Simulation summary

## orthorhombic Ta3CN2 (#25), uniaxial [100] strain of -2.4%, laterally clamped
PET-OMAD-S (machine-learned potential) results
energy difference ΔE with respect to the unstrained lattice: 13.82 meV/atom
uniaxial stress (tension positive): -16.52 GPa

## orthorhombic ordered Sc0.4In0.2Al0.4N (#71), -1.5% [100] uniaxial strain
PBEsol results
hole eff. mass (directional harmonic avg.): 0.504 m₀
energy difference ΔE with respect to the unstrained lattice: 3.198 meV/atom
uniaxial stress (tension positive): -6.419 GPa

## rhombohedral ordered In0.4Sc0.2Al0.4N (#160)
PBE results
calculated bandgap energy: 1.08 eV

## alpha-quartz silica
PW91 results
average volume per atom: 12.8 A^3/atom
experiment: volume 13.03 Å³/atom (diffraction)

## InGaSe2 (P63mc)
PBE+D3(BJ) results
bulk modulus B_0: 33 GPa

## CrCoS2Br2, sheet, isotropic in-plane strain of -0.5%
PBE results
magnetization M: 0.50 μB/atom

## SiC (P3m1)
PBEsol results
remark: without LO-TO splitting
highest phonon wavenumber at q = 0 (without LO–TO splitting): 925 cm-1
experiment: SiC (3-layer polytype, F-43m): highest zone-centre phonon 795 cm⁻¹ (Raman)

## trigonal Mn3Cu3PSb2 (#156)
PBEsol results
average volume per atom: 16.6 A^3/atom